Band gap, by material and method

### ZrRuP (Pnma)
| source | value | notes |
|---|---|---|
| experiment | 0 eV | C37, a metal, no gap |
| DFT (LDA) | 0.00 eV | calculated |
| r²SCAN+rVV10 | 0.00 eV | calculated |
| DFT-PBE | 0.00 eV | calculated |
| vdW-DF-C09 | 0.00 eV | calculated |
| SCAN | 0.00 eV | calculated |
| DFT-PBEsol | 0.00 eV | calculated |
| DFT (r2SCAN) | 0.00 eV | calculated |

### Ba2Ti2Fe2As4O (I4/mmm)
| source | value | notes |
|---|---|---|
| experiment | 0 eV | a metal, no gap |
| hybrid DFT (HSE06) | 0.00 eV | calculated |
| DFT (r2SCAN) | 0.00 eV | calculated |

### BaIBr (Pnma)
| source | value | notes |
|---|---|---|
| experiment | 5.35 eV | optical gap, exciton peak in VUV luminescence excitation spectrum |
| experiment | 5.58 eV | measured exciton peak |
| experiment | 5.3 eV | optical gap, 78 K |
| DFT-PBE | 3.55 eV | calculated |
| hybrid DFT (HSE06) | 4.44 eV | calculated |
| r²SCAN+D3(BJ) | 3.94 eV | calculated |
| DFT-PBEsol | 3.30 eV | calculated |
| DFT (r2SCAN) | 3.98 eV | calculated |
| rev-vdW-DF2 | 3.44 eV | calculated |
| DFT (LDA) | 3.34 eV | calculated |
| r²SCANh | 4.57 eV | calculated |

### Sr3Ir4Sn13 (Pm-3n)
| source | value | notes |
|---|---|---|
| experiment | 0 eV | Pr3Rh4Sn13 type, cP40, a metal, no gap |
| DFT (r2SCAN) | 0.00 eV | calculated |